Compound, Space group, Case, expt., Method, Result
Ca₂CeSi₅, Amm2, -, -, r²SCAN, largest atomic moment 0.83 μB; magnetisation 0.00 T; size of the spin polarisation at Fermi level 0.0 %; lead of parallel spins over the best other order -40 meV per magnetic atom
Ba₄ZrB₉N₉F₁₂, C2, -, -, DD-r2SCANH with spin-orbit coupling, excess of the least direct gap over the band gap by DD-r2SCANH 0.12 eV
AlGeSe, R3̄m, -, -, vdW-DF-cx, exfoliation energy 16.9 meV/Å²
ZrHSe, P-6m2, -, -, r2SCAN+rVV10, volume 14.2 Å³/atom
Li₃PO₂S₂, Pbca, -, -, HSE, calculated least direct gap 4.98 eV
NaSbSe₂, R3̄m, -, -, r²SCAN, "electronic permittivity 10.64; lowest optical vibration at Γ 48 cm⁻¹; highest vibration at Γ, with the longitudinal shift 207 cm⁻¹; mean frequency of the polar vibrations 49 cm⁻¹"
Na2SrO2, P-3m1, -, -, r2SCAN+rVV10, formation energy -2.03 eV/atom
CaHF, Pnma, "gap: HSE06, wavelength: 589, thickness: 500", -, r2SCAN+rVV10 with independent particles and HSE06's gap, spread of the onset of absorption between polarisations 0.27 eV; absorption coefficient at 589 nm 0.00 per μm; electronic permittivity by independent particles 2.90; Abbe number 33.7
GaRhO₃, R3̄, "gap: HSE06, wavelength: 589, thickness: 500", -, "r2SCAN with independent particles and HSE06's gap, at 589 nm", "refractive index at 589 nm, if that lies below the direct gap 2.49; birefringence at 589 nm, if that lies below the direct gap 0.079"
TlPbI₃, Cmcm, -, -, r2SCAN+rVV10, lowest optical vibration 14 cm⁻¹; top vibration frequency 119 cm⁻¹
LiMgBO₃, C2/c, -, -, r²SCAN, electron effective mass 0.53 m_e
IrBr₃, C2/m, -, -, "r2SCAN, of the electrons alone", birefringence 0.405; refractive index 2.338
Cd₅Se₄I₂, P4̄m2, -, -, optB86b-vdW, volume 32.1 Å³/atom
Na₂TlBO₃, Pmmn, -, -, HSE, calculated band gap 3.71 eV
LaPdSi3, Cmmm, -, -, r2SCAN+rVV10, formation energy -0.67 eV/atom
BNTe, P321, -, -, r²SCAN, calculated least direct gap 1.01 eV
cubic Sc2O3, Ia-3, -, -, r²SCAN, magnetic moment 0.00 μB/atom
pyrochlore Sc2Si2O7, Fd-3m, -, density 4.28 g/cm³ (pyrochlore), r²SCAN, density 4.28 g/cm³; energy above competing phases 68 meV/atom; cohesive energy 6.76 eV/atom
LiPd₂Ga₂, P3̄m1, "wavelength: 633, thickness: 10", -, "PBE, from the optical spectrum", plasma energy of the free electrons 6.72 eV
MgIn₂Br₄, Fd3̄m, -, -, r²SCAN, magnetic moment 0.00 μB/atom
Sr2BeSb2, Ibam, -, -, r2SCAN+rVV10, density 4.78 g/cm³; energy above competing phases 3 meV/atom; cohesive energy 3.60 eV/atom
KAuPo₂, P4/mbm, -, -, HSE, calculated least direct gap 1.18 eV
PdSeO₃, C2/m, -, "PdSeO3 (P21/m): optical gap 2.71 eV (nanostructure, 2 layers, UV-vis absorption)", HSE, calculated band gap 2.19 eV
CaMg4GeSi2, P4/mmm, -, -, r²SCAN, density 2.57 g/cm³; energy above competing phases 26 meV/atom; cohesive energy 3.11 eV/atom; states at Fermi level 0.17 per eV per atom
V₂IrB₂, Cmmm, -, -, r²SCAN, density 10.46 g/cm³; cohesive energy 6.52 eV/atom; states at Fermi level 0.58 per eV per atom
Li₂SnGeS₄, I4̄2m, -, -, r²SCAN, "hole mass in the heaviest direction 0.72 mₑ; holes' distance to the next band at their edge 0.50 eV; electrons' least distance to the next band, among the states near their edge 0.38 eV; holes' least distance to the next band, among the states near their edge 0.29 eV; greatest mass of either carrier in any direction 0.91 mₑ"
SrMgSn2O6, R3, -, -, HSE, calculated least direct gap 4.41 eV; density 5.83 g/cm³
AsF₃, Pna2₁, -, -, r²SCAN, volume 16.8 Å³/atom
ZrV2H6, I4/mmm, -, -, r²SCAN, volume 7.4 Å³/atom
RbIn₄Br₅, R3̄m, -, -, r2SCAN+rVV10, magnetic moment 0.00 μB/atom
CsMnP, P4/nmm, -, -, HSE, calculated least direct gap 1.53 eV
rock-salt YbO, -, -, -, r2SCAN+rVV10, density 11.74 g/cm³; energy above competing phases -169 meV/atom; cohesive energy 5.81 eV/atom; states at Fermi level 0.52 per eV per atom